compound, space group, case, theory, remark, result, observed
m-lanthanum niobate(110) surface, -, 4.9 Å film, HSE06 hybrid DFT, -, calculated band gap E_g 5.77 eV, "bulk LaNbO4 (monoclinic fergusonite, C2/c): band gap 4.35 eV (powder, UV-vis diffuse reflectance)"
ZnAu2MgBa, I-4m2, -, DFT (PBEsol), -, N(E) within ~0.2 eV of E_F 0.431 states/eV per atom; arithmetic mean of the Voigt and Reuss shear moduli 19.57 GPa; Hill-averaged Young's modulus 52.85 GPa; elastic stiffness constant C11 78.08 GPa; elastic stiffness constant C12 45.58 GPa; elastic stiffness constant C13 50.71 GPa, -
CdAuRbS2, Pcca, "Au_{Cd} (q = 0), 40-atom cell", r2SCAN+D3(BJ), -, total magnetic moment per cell 1 μ_B; highest spin moment of any atom 0.216 μ_B, -
Pd2YSb, P63/mmc, -, DFT (PBEsol), without LO-TO splitting, highest optical phonon frequency at Γ 175 cm-1, -
2H-CuScO2, -, "Cr_{Sc}, 12.5% Cr", DFT-LDA, -, total magnetic moment per cell 3 μ_B; highest spin moment of any atom 3.003 μ_B, -
InHf6N, R-3, "P_{N}, 1 in 4", SOGGA11, -, substitution energy 1.79 eV, -
Pt6Zn8Al, R-3, "(10-11) surface, 11.7 Å film", r2SCAN meta-GGA, -, N(E) within ~0.2 eV of E_F 0.341 states/eV per atom, -
Zn3Se2Te, C222, "Vac_{Zn} (q = 0) (next to 3 Se and 1 Te), 24-atom cell, from the pure elements", HSE06 hybrid DFT, doubtful: it includes the strain energy of another functional's geometry, defect formation enthalpy ΔH_f 3.75 eV, -
Cs2CaClI3, Immm, "(010) surface, 12.1 Å film", vdW-DF-C09, -, electron affinity 1.30 eV, -
SnGaMn(001) surface, I4/mmm, 18.3 Å film, HSE06 hybrid DFT, -, magnetization M 1.17 μB/atom, -
MgCdHg2Te4, P-42m, "Al substituting for Cd, 1 in 4", r2SCAN meta-GGA, -, calculated widest gap in the density of states around E_F 0.672 eV; calculated HOMO-LUMO gap 0.000 eV, -
In2Ga3P5, I-4m2, "neutral In vacancy, 30-atom cell, from the pure elements", HSE06 hybrid DFT, doubtful: it includes the strain energy of another functional's geometry, defect formation enthalpy ΔH_f 4.87 eV, -